Simulation summary

ScZnAlO4 [R3m] (-2.4% uniaxial strain along [0001]) was studied in PBEsol, where its atomic volume equals 11 Å3/atom.

Zn₂AuRu [Fm-3m] was studied in LDA, where its atomic volume equals 14 Å3/atom.

Within PET-MAD-S 1.6 (machine-learned potential), CaHP [Pnma] is found to have an atomic volume of 18 Å3/atom.

Bi₂Pd₈PtNi [C2/m] was studied in r2SCAN, where its atomic volume equals 16 Å3/atom.

Ga2O3 [Pnnm] was studied in r2SCAN, where its atomic volume equals 14 Å3/atom. As measured, Ga2O3 (C2/m) has a volume of 10.44 Å³/atom (273 K, diffraction).

Within r2SCAN, Au2Ga2Te3Se [C2] (-1.2% biaxial strain in the (001) plane) is found to have an atomic volume of 28 Å3/atom.

Within r²SCAN+rVV10, Na2Pb2S3 [C2/m] is found to have an atomic volume of 28 Å3/atom.

Within PBEsol, AuSr₂Sb [P4/mmm] is found to have an atomic volume of 29 Å3/atom.

RbAu3Te2 [P-3m1] was studied in HSE06, where its atomic volume equals 36 Å3/atom.

Na₂RbCs₃As₂ [P3m1] was studied in PET-OMAD-S (machine-learned potential), where its atomic volume equals 38 Å3/atom.

Within EAM (force field), A15 AuTa₃ [Pm-3n] (-1% biaxial strain in the (001) plane) is found to have an atomic volume of 19 Å3/atom. When unstrained AuTa3 (Pm-3n) is measured, the volume is 17.78 Å³/atom (diffraction).

CdGe₄Te₅ [I4/mmm] was studied in HSEsol, where its atomic volume equals 26 Å3/atom.

Within vdW-DF-C09, AgO₂F₆ [P-1] (at 1 GPa) is found to have an atomic volume of 11 Å3/atom.

Ba₂As [Fm-3m] was studied in r2SCAN, where its atomic volume equals 40 Å3/atom. In experiments on Ba2As (I4/mmm), the volume is 38.07 Å³/atom (diffraction).

HfLi₃NaS₄ [P-43m] was studied in PBEsol, where its atomic volume equals 24 Å3/atom.

PdRhTi₄ [P4/mmm] was studied in PBEsol, where its atomic volume equals 15 Å3/atom.